Computed values

According to HISS, CrMn6Mo2Si3 (C2/m) has a calculated bandgap of 0.0 eV. According to N12, Y5Ti3N8 (R-3m) (-0.8% uniaxial strain along [1-100]) has a calculated bandgap of 0.0 eV. At the HSE06 level, Al4InGaP4As2 (Cm) (+4.5% uniaxial strain along [001], other dimensions held) shows a calculated bandgap of 2.0 eV. According to r²SCAN+D3(BJ), C22H18N4O6S2 (P21/c) (uniaxial strain ∥ [100]: +0.5%) has a calculated bandgap of 1.6 eV. At the r2SCAN level, cinnabar CdTe ([11-20], [1-100] shear strain component = +4.5%) shows a calculated bandgap of 0.6 eV. Experimentally, unstrained CdTe (phase not stated) has a band gap of 1.5 eV (rounded value). At the HSE06 level, BCaRu2Si2 (P4/mmm) shows a calculated bandgap of 0.0 eV. At the r²SCANh level, Cs2O2Pd (Immm) (lattice parameters set to Rb2PdO2 values) shows a calculated bandgap of 2.2 eV. At the LDA level, ordered AgSn1.5Si0.5As3 (P1) shows a calculated bandgap of 0.0 eV. At the r²SCAN+D3(BJ) level, NbS2 (R-3m) (uniaxial strain ∥ [11-20]: -1%) shows a calculated bandgap of 0.0 eV. In experiments on unstrained NbS2 (2H, P63/mmc), the band gap is 0 eV (a metal, no gap). At the r²SCAN+D3(BJ) level, ZrW2S8 (P-3m1) shows a calculated bandgap of 0.9 eV. At the LDA level, ordered PbMg0.5Zn0.5Se2 (Pm) shows a calculated bandgap of 1.3 eV. At the HSE06+D3 level, cubic Cl2Sr shows a calculated bandgap of 6.6 eV. Measurements on Cl2Sr (Fm-3m) find a band gap of 7.5 eV (Cl K and L2).